Computed values

DFT (PBEsol) predicts that Nb substituting for Al (6-fold site) in θ-Al2O3 (C2/m) (1 in 12) has a total magnetization of the cell of 2 Bohr magnetons. hybrid DFT (HSE06) predicts that the (10-11) surface of Ta7Cr6 (R-3m, #166) (4.2 Å thick film) (remark: doubtful: it includes the strain energy of another functional's geometry) has a surface energy σ of 3.3 J/m2. hybrid DFT (HSE06) predicts that the (110) surface of Bi2Ge2O7 (C2/m, #12) (5.7 Å thick film) has a theoretical bandgap of 3.9 eV. hybrid DFT (HSE06) predicts that Ge incorporated on the Si sublattice (Ge_Si) (next to 1 Ni, 1 Si and 7 Zr) in Zr3NiSi3 (C2/m, #12) (8.33% Ge doping) has a density of states N(E) averaged over approximately E_F ± 0.4 eV of 0.349 states/eV per atom. hybrid DFT (HSE06) gives a neutral Cu vacancy (V_Cu) (site 3 of 4) in PdAgCu4Sn2 (Pm, #6) (32 atoms per supercell, pure elements as reference) (remark: doubtful: it includes the strain energy of another functional's geometry) an E_f of 0.5 eV. BEEF-vdW predicts that ordered ZrPdCuGa0.5Al0.5 (P-4m2, #115) has a density of states N(E) averaged over approximately E_F ± 0.4 eV of 0.416 states/eV per atom. HSE03 predicts that the (100) surface of Rh3Cu (I4/mmm, #139) (5.6 Å thick film) has a work function φ of 4.8 eV. r²SCAN+rVV10 gives NbW3Co2Ni2Ge4 (Pm, #6) a cell volume per atom of 13 Å³ per atom. DFT (r2SCAN) gives the (001) surface of SiN2 (Pa-3, #205) (4.4 Å thick film) a spectral absorptance of the suspended film at a wavelength of 589 nm of 0.000 % and a spectral absorptance of the suspended film at a wavelength of 193 nm of 4.774 %. optB88-vdW gives the (100) surface of BaRhPdSb2 (P4/nmm) (7.0 Å film) a work function φ of 3.4 eV. DFT (r2SCAN) gives Al incorporated on the vanadium sublattice (Al_V) in kagome-staircase Ni3V2O8 (sublattice concentration 1/4) a total magnetization of the cell of 10 Bohr magnetons and a largest local spin magnetic moment μ_spin of 1.619 Bohr magnetons. optB86b-vdW gives IrInO4 (P2/c, #13) a density of states N(E) averaged over approximately E_F ± 0.4 eV of 0.720 states/eV per atom. DFT (r2SCAN) predicts that Ag2V3S6Te (P-62m, #189) has a lattice parameter a of 5.527 Å and a c lattice constant of 8.050 Å. Experiment gives Ag2V3S6Te (P-62m) a = 5.535, c = 8.025 Å (293 K, X-ray diffraction). DFT (PBEsol) predicts that the (010) surface of ordered Cd0.2Hg0.8S0.2Se0.8 (Imm2, #44) (6.5 Å thick film) has a VBM depth below vacuum of 5.3 eV. DFT (PBEsol) predicts that the (100) surface of HfTaSi (P4/nmm) (7.6 Å film) has a work function φ of 4.2 eV. optB88-vdW predicts that Cu incorporated on the Pd sublattice (Cu_Pd) (site 1 of 4) in Pd9Au2Zn (P4/mmm, #123) (sublattice concentration 1/18) has a density of states N(E) averaged over approximately E_F ± 0.4 eV of 1.002 states/eV per atom. DFT (LDA) gives the (010) surface of Cd3S2Te (Imm2, #44) (19.3 Å thick film) a VBM depth below vacuum of 5.5 eV. DFT (r2SCAN) gives O incorporated on the N sublattice (O_N) in Mo3Pd2N (P4132, #213) (sublattice concentration 1/4) a substitution energy of -1.0 eV. DFT (LDA) gives a neutral As vacancy in AlB2P2As (Cmc21) (72-atom cell, from the pure elements) (remark: doubtful: it includes the strain energy of another functional's geometry) an E_f of 3.2 eV. DFT (PBEsol) predicts that Pb substituting for Mo (site 2 of 4) in W3Mo5 (P4mm) (1 in 20) has a substitution energy of 2.6 eV. OFR2 gives Ir2RhGa6 (P-3m1) a density of states N(E) averaged over approximately E_F ± 0.4 eV of 0.422 states/eV per atom. DFT (r2SCAN) predicts that ordered Mg0.5Zn0.5Se (I-42d, #122) has a formation energy of -1.1 eV/atom. SOGGA gives a neutral Al vacancy (V_Al) (site 5 of 6) in Al3As2Sb (P1, #1) (24 atoms per supercell, pure elements as reference) (remark: doubtful) an E_f of 3.4 eV. HISS predicts that the (111) surface of Ni6In2C (Fm-3m, #225) (13.0 Å thick film) has a work function φ of 4.9 eV.